Simulation summary

formula, space group, functional, calculated smallest direct gap [eV], experiment
θ-Al2O3, C2/m, HSE06@PBE, 7.025, Al2O3 (R-3c): band gap = 9.0 eV